Ga3As2Sb (space group I-4m2), (100) surface, 8.2 Å film by PBEsol → electron affinity 4.04 eV
InGaO3 (space group R-3), (0001) facet, t_film = 19.1 Å by PBE → electron affinity 4.63 eV
MgH4ZnO4 (space group P2/m), two-dimensional structure, 1 monolayer by HSE06@PBE → electron affinity 1.15 eV
beta-mercury sulfide, (110) facet, t_film = 12.5 Å by r²SCAN → electron affinity 5.05 eV
InAl2P2As (space group P3m1), (11-20) facet, t_film = 4.0 Å by PBEsol → electron affinity 3.79 eV
ThSbTe (space group P4/nmm), (100) facet, t_film = 8.8 Å by PBEsol → electron affinity 3.95 eV
baddeleyite-type NbNO, (010) facet, t_film = 10.0 Å by PBEsol → electron affinity 2.26 eV
MgZnSSe (space group P3m1), (11-20) surface, 8.0 Å film by HSE06@PBE → electron affinity 3.17 eV
cubic zinc telluride, (110) facet, t_film = 13.1 Å by PBE → electron affinity 3.66 eV; vs lab value: ZnTe (cubic, F-43m): electron affinity = 3.53 eV (298 K)
tantala (Ta2O5) (space group Pmmn), (010) facet, t_film = 19.5 Å by RPBE → electron affinity 4.68 eV; vs lab value: Ta2O5 (phase not stated): electron affinity = 3.3 eV
AgInAsI (space group R3m), (11-20) facet, t_film = 6.5 Å by PBE → electron affinity 4.25 eV
Pb3SSeTe (space group Imm2), (010) facet, t_film = 9.5 Å by HSE06@PBE → electron affinity 3.64 eV
β-gallium(III) oxide, (110) facet, t_film = 6.0 Å by PBEsol (remark: doubtful: the cells may differ in a second way, such as a distortion that only some of them made, so their differences needn't come from the stated change) → electron affinity 5.06 eV; vs lab value: Ga2O3 (C2/m): electron affinity = 4 eV (approximate)
Li3PS4 (space group I-42m), (100) surface, 5.5 Å film by PBEsol → electron affinity 3.02 eV
cubic strontium fluoride (space group Fm-3m), (110) facet, t_film = 4.1 Å by PBEsol → electron affinity 1.14 eV
MnPtSe4, two-dimensional structure by PBE → electron affinity 5.07 eV
MoSeTe (space group R3m), two-dimensional structure, 2-layer slab by rVV10 (remark: doubtful) → electron affinity 4.87 eV
rock-salt sodium bromide, (110) facet, t_film = 8.4 Å by r²SCAN → electron affinity 1.83 eV; vs lab value: NaBr (Fm-3m): electron affinity = 0.4 eV (experimental parameter quoted from the review by Poole et al.)
copper chromium disulfide (CuCrS2) (space group R3m), (11-20) facet, t_film = 6.9 Å by r²SCAN → electron affinity 5.01 eV
Cs2Se3 (space group Cmc21), (100) surface, 8.1 Å film by PW91 → electron affinity 3.31 eV
In2Ga2P3Bi (space group Cm), (010) facet, t_film = 10.2 Å by PBEsol → electron affinity 4.07 eV
ZrTiO4, (100) film, about 10 Å thick by r²SCAN → electron affinity 3.86 eV
alpha-platinum dioxide (space group P-3m1), two-dimensional structure, 3-layer slab by WC → electron affinity 5.78 eV
yttrium oxyiodide (YOI) (space group P4/nmm), two-dimensional structure, 2-layer slab by HSE06@PBE → electron affinity 2.22 eV
Sb2STe2 (space group R3m), two-dimensional structure, 2-layer slab by PBE+D3(BJ) (remark: doubtful) → electron affinity 3.87 eV
ordered In0.5Ga0.5S (space group R3m), two-dimensional structure, 2-layer slab by HSE06@PBE (remark: doubtful) → electron affinity 4.53 eV
ZrSSe (space group P3m1), two-dimensional structure, 3-layer slab by rev-vdW-DF2 (remark: doubtful) → electron affinity 5.39 eV
chalcopyrite lithium indium telluride, (110) facet, t_film = 4.6 Å by rev-vdW-DF2 → electron affinity 4.08 eV
CdTeMoO6 (space group P-42_1m), two-dimensional structure, 2-layer slab by WC → electron affinity 5.09 eV
ScInAlN3 (space group Imm2), (010) surface, 4.5 Å film by WC → electron affinity 3.09 eV
cubic lanthanum oxyfluoride (space group F-43m), (110) facet, t_film = 10.2 Å by PBEsol → electron affinity 1.06 eV
ordered Hf0.5Ti0.5O2 (space group Pmma), (100) facet, t_film = 7.8 Å by r²SCAN → electron affinity 4.27 eV